DFT results

optB86b-vdW predicts that a two-dimensional crystal of 4H-SnS2 (space group P63mc, No. 186) (number of layers: 3) has an IP of 6.83 eV. Experimentally, SnS2 (P-3m1) has an ionisation energy of 6.44 eV (single crystal, 300 K, slight surface contamination, possible band bending, XPS).

HSE06@PBE gives PdP2 (space group C2/c, No. 15) a calculated direct band gap of 1.545 eV.

SevenNet-0 (machine-learned potential) gives the (100) face of MgSiO3 (space group C2/m, No. 12) (slab thickness = 6.3 Å) a γ_surf of 0.12 J m-2.

PBE0@PBE gives the (010) face of Cd2Zn2Se3Te (space group Cm, No. 8) (slab thickness = 6.3 Å) a calculated direct band gap of 3.351 eV.

LDA gives a sheet of Sc2SeTe2 (space group R-3m) (3 layers) a work function of 5.38 eV.

PBEsol predicts that the (001) face of IrO2 (space group Pa-3, No. 205) (slab thickness = 7.3 Å) has a γ_surf of 2.05 J m-2.

HSE06 gives the (11-20) face of wurtzite InN (slab thickness = 7.1 Å) a calculated band gap of 1.29 eV. As measured, bulk InN (P63mc) has a band gap of 0.7 eV (photoluminescence).

r2SCAN gives Pt2PbO4 (space group P-1, No. 2) (remark: doubtful) a density of states within about 0.4 eV of the Fermi energy of 0.284 states/eV per atom.

LDA gives a neutral Al-on-Sb antisite (next to 1 Al and 3 In) in InAlSb2 (space group P3m1) (36-atom cell) a net μ_spin per cell of 0.004 μ_B and a highest spin moment of any atom of 0.000 μ_B.

PBEsol gives ilmenite CdTiO3 (space group R-3) a formation energy per atom of -2.35 eV atom⁻¹. Experiment gives CdTiO3 (R-3) a formation enthalpy of -1231 kJ/mol (298 K, Barin's thermochemical tables).

PBE+D3 predicts that CdZn3O4 (space group P3m1, No. 156) has a calculated HOMO-LUMO gap of 0.199 eV.

PBEsol gives the (110) face of chalcopyrite CuInS2 (slab thickness = 3.9 Å) an IP of 5.46 eV. As measured, CuInS2 (I-42d) has an ionisation energy of 5.05 eV.

WC gives the (110) face of rock salt HfN (slab thickness = 9.5 Å) a work function of 2.92 eV. Measurements on HfN (Fm-3m) find a work function of 3.7 eV.

PBEsol gives the (11-20) surface of Ga2NP (space group P3m1) (3.5 Å film) an electron affinity of 3.25 eV.

PBE gives a neutral Pb-on-Eu antisite (Pb_Eu) in EuPbTe2 (space group R-3m, No. 166) (supercell size: 28 atoms) an average outward movement of the atoms coordinating the defect site of 0.015 angstrom and a maximum host-atom displacement Δr_max of 0.016 angstrom.

r2SCAN gives the (11-20) surface of TiO2 (space group P6222) (6.7 Å film) an electron affinity of 4.00 eV. When TiO2 (rutile, P42/mnm) is measured, the electron affinity is 4 eV (single crystal, derived from Au barrier height, assuming effective mass 9 m0, Au Schottky barrier).

PBEsol+D3(BJ) predicts that a two-dimensional crystal of Al2SeS (space group P3m1, No. 156) (number of layers: 4) (remark: doubtful) has an IP of 5.55 eV.

PBE predicts that the (100) surface of LaCu2Sn2 (space group P4/nmm) (6.8 Å film) has a work function of 3.95 eV.

PBE+D3(BJ) gives V substituting for Ta in TaWS2Se2 (space group P3m1) (1 in 4) a length of lattice vector a of 3.274 angstrom, a cell parameter along the c axis of 12.35 angstrom, an average distance from the dopant site to its 6 nearest neighbors of 2.455 angstrom and a ΔV_atom/V_atom of -1.191 %.

PBEsol gives Cd-site In (In_Cd) in CdPtF6 (space group R-3, No. 148) (sublattice concentration 1/4) (remark: doubtful: it includes the strain energy of another functional's geometry) a substitution energy E_sub of -0.36 eV.

PBE gives a neutral Pd vacancy in Pt3PdSi4 (space group Pm) (32-atom cell, from the pure elements) a formation energy E_f of 1.63 eV.

r2SCAN gives Sb-site Si (Si_Sb) (site 3 of 3) in Al6PAs2Sb3 (space group P3m1, No. 156) (sublattice concentration 1/12) (remark: doubtful: the moment doesn't fit the electron count, so bands are partly filled on this k-mesh) a net μ_spin per cell of 0.555 μ_B and a highest spin moment of any atom of 0.041 μ_B.

HSEsol gives In2AlP2Sb (space group P3m1, No. 156) a calculated HOMO-LUMO gap of 0.131 eV.

SCAN gives LuTiB2O6 (space group R-3, No. 148) (remark: doubtful) a density of states within about 0.4 eV of the Fermi energy of 0.279 states/eV per atom and a spin polarization near EF of 100 %.

PBE predicts that the (110) face of RuNiAl2 (space group P4/mmm, No. 123) (slab thickness = 8.5 Å) has a density of states within about 0.2 eV of the Fermi energy of 0.544 states/eV per atom.

PW91 predicts that the (10-10) surface of wurtzite CdTe (space group P63mc) (8.1 Å film) has an IP of 5.38 eV. When CdTe (F-43m) is measured, the ionisation energy is 5.7 eV.

PBEsol predicts that the (100) face of SrCuMnAs2 (space group I-4m2, No. 119) (slab thickness = 6.0 Å) has a density of states within about 0.2 eV of the Fermi energy of 0.627 states/eV per atom, a spin polarization near EF of 16.00 % and a highest spin moment of any atom of 3.408 μ_B.

PBE+D3(BJ) predicts that the (11-20) face of AsP (space group R3m, No. 160) (slab thickness = 16.3 Å) has a work function of 4.75 eV.

RPBE gives the (111) surface of fluorite-type CoSi2 (space group Fm-3m) (18.4 Å film) a density of states within about 0.2 eV of the Fermi energy of 0.475 states/eV per atom.

PBEsol gives TaPO5 (space group C2/c) an average volume per atom of 12.9 Å^3/atom. In experiments on TaPO5 (P21/c), the volume is 14.08 Å³/atom (diffraction).

LDA predicts that the (110) face of zinc blende GaN (space group F-43m, No. 216) (slab thickness = 6.4 Å) has an IP of 5.98 eV. In experiments on GaN (P63mc), the ionisation energy is 7.5 eV (p-type; sum of electron affinity and band gap).

PBE gives a neutral vacant Ni site (Va_Ni) in Ni3RuSi8 (space group Pm-3m, No. 221) (supercell size: 24 atoms) a density of states within about 0.4 eV of the Fermi energy of 0.261 states/eV per atom.